Calculated properties

At the SCAN level, rock-salt ZrAs shows a volume of 20.2 Å³ per atom. As measured, ZrAs (P63/mmc) has a volume of 20.16 Å³/atom (diffraction). According to PET-OMAD-S+D3(BJ) (machine-learned potential), zinc-blende GaN [F-43m] has a volume of 11.2 Å³ per atom. In experiments on GaN (P63mc), the volume is 11.52 Å³/atom (diffraction).